Computed values

1. orthorhombic GaAl11 [Amm2, no. 38]: PBEsol lattice constant a 9.373 Å, lattice constant b 2.849 Å, lattice constant c 14.66 Å, density 3.108 g/cm³, mean distance to the nearest neighbour 2.824 Å, shortest distance from Al to its first shell of neighbours 2.815 Å
2. cubic ordered InSb0.25As0.75 [P-43m, no. 215]: PBEsol lattice constant a 6.200 Å, density 5.614 g/cm³, mean distance to the nearest neighbour 2.671 Å
3. tetragonal CsO2: PBE lattice constant a 4.463 Å, lattice constant c 7.350 Å, density 3.740 g/cm³, mean distance to the nearest neighbour 1.901 Å, shortest distance from Cs to its first shell of neighbours 2.999 Å, longest distance from Cs to its first shell of neighbours 3.228 Å; vs expt.: a = 4.469, c = 7.324 Å (295 K, synchrotron X-ray powder diffraction), density 3.77 g/cm³ (C11a)
4. orthorhombic CoFe2 [Fmmm, no. 69], -1% biaxial strain parallel to (001): PBE lattice constant a 2.811 Å, lattice constant b 4.000 Å, lattice constant c 12.15 Å, density 8.297 g/cm³, mean distance to the nearest neighbour 2.444 Å, shortest distance from Fe to its first shell of neighbours 2.444 Å
5. HfPtS4 [P2/m], +0.8% uniaxial strain along [001]: PBE+D3(BJ) lattice constant a 5.606 Å, lattice constant b 3.592 Å, lattice constant c 5.930 Å, density 6.982 g/cm³, mean distance to the nearest neighbour 2.447 Å, shortest distance from Pt to its first shell of neighbours 2.418 Å
6. orthorhombic ordered MgMnAs0.5P0.5 [Pnma, no. 62]: PBE lattice constant a 13.28 Å, lattice constant b 3.807 Å, lattice constant c 7.332 Å
7. trigonal TiMo2NbS8 [P3m1, no. 156], ε_[1-100] = -2%, uniaxial: PBE+D3(BJ) lattice constant a 3.178 Å, lattice constant c 23.86 Å, density 4.629 g/cm³, mean distance to the nearest neighbour 2.405 Å, shortest distance from Ti to its first shell of neighbours 2.390 Å, longest distance from Ti to its first shell of neighbours 2.405 Å
8. Ni, NM calculation: LDA lattice constant a 3.418 Å, density 9.765 g/cm³, mean distance to the nearest neighbour 2.417 Å; vs expt.: Ni (Fm-3m): density 8.9 g/cm³ (fibre); Ni (fcc, Fm-3m): a = 3.524 Å (298 K)